Computed values

## HfRuN2 in P4/mmm
PET-OMat-S (machine-learned potential) results
volume: 10.8 Å³/atom

## Al2AsSb in P-4m2
PBE results
volume: 26.9 Å³/atom

## TiNi2Sn in Fm-3m
r2SCAN results
volume: 14.0 Å³/atom
experiment: volume 14.11 Å³/atom (diffraction)

## Pb2SnZr3O9 in P4/mmm
MACE-MPA-0 (machine-learned potential) results
volume: 14.8 Å³/atom

## rhombohedral KNbO3 in R3m
PBEsol results
volume: 12.8 Å³/atom
experiment: KNbO3 (P4mm): volume 12.98 Å³/atom (diffraction)

## W8SiCN6 in Fmm2, uniaxial [100] strain of -2%
PET-MAD-S 1.6 (machine-learned potential) results
volume: 10.8 Å³/atom

## PbCrO3 in Pm-3m
PET-OMat-S (machine-learned potential) results
remark: not the ground state
volume: 11.9 Å³/atom

## AuInSn3 in Cc, uniaxial [001] strain of -0.5%
PET-OMat-S (machine-learned potential) results
volume: 26.1 Å³/atom

## tantalum disilicide in Fm-3m
PBEsol results
volume: 17.9 Å³/atom
experiment: TaSi2 (P6422): volume 14.47 Å³/atom (diffraction)

## LiFeF4 in I41/amd, at 2.5 gigapascals
SevenNet-0 (machine-learned potential) results
remark: not the ground state
volume: 11.1 Å³/atom

## SnSi3Ge4 in Pmm2
PET-OMat-S (machine-learned potential) results
volume: 23.7 Å³/atom

## LiNiO6I in P312
PW91 results
volume: 11.6 Å³/atom

## SrPbTe2 in R-3m
PBE results
volume: 37.0 Å³/atom

## GaAl3N4 in Cm, ordered, space group Cm, 46% unlike pairs
PBEsol results
volume: 10.7 Å³/atom

## PbGe9 in Imm2, uniaxial [100] strain of -3%
PBE results
volume: 25.2 Å³/atom

## beta-tin silicon in I41/amd
PET-OMat-S (machine-learned potential) results
volume: 15.3 Å³/atom
experiment: Si (Fd-3m): volume 20.02 Å³/atom (298 K, diffraction)

## WMoS2Se2 in Cm, -0.75% (100) biaxial strain
PBE+D3(BJ) results
volume: 18.4 Å³/atom

## Fe3NiB4 in Imm2, -3% uniaxial strain along [001]
PBEsol results
volume: 7.7 Å³/atom

## Al4PAs2Sb in Pmm2
rev-vdW-DF2 results
volume: 24.3 Å³/atom

## ZnSnO3 in R32, at 5 GPa
MACE-MPA-0 (machine-learned potential) results
volume: 11.5 Å³/atom

## Sb3InO4Se2 in Amm2, at 4 GPa
PBE results
volume: 17.0 Å³/atom

## rock-salt mercuric telluride in Fm-3m
PBE results
volume: 28.9 Å³/atom
experiment: HgTe (F-43m): volume 33.50 Å³/atom (diffraction)

## rhombohedral bismuth in R-3m
PBE results
volume: 36.8 Å³/atom
experiment: volume 35.38 Å³/atom (diffraction)

## Ni2PI in Cm, +2.4% (001) biaxial strain
PBE results
volume: 18.7 Å³/atom

## Pd6GeSi2 in P-62m, uniaxial [11-20] strain of +0.5%
LAK results
volume: 15.3 Å³/atom

## TiRu2NiSi4 in Pm
PBEsol results
volume: 13.5 Å³/atom

## VCr3Si4 in R3
PW91 results
volume: 12.5 Å³/atom

## HfSi2O6 in C2, +0.8% biaxial strain in the (001) plane
PBE results
volume: 16.4 Å³/atom

## Co4GeSi3 in R3, uniaxial [11-20] strain of +1%
PBEsol results
volume: 11.0 Å³/atom

## InAl3O6 in R3
SevenNet-0+D3(BJ) (machine-learned potential) results
volume: 9.5 Å³/atom

## RbBr3 in I4/mmm
PBE results
volume: 36.4 Å³/atom

## zinc-blende aluminium phosphide
PET-OMat-S (machine-learned potential) results
volume: 20.9 Å³/atom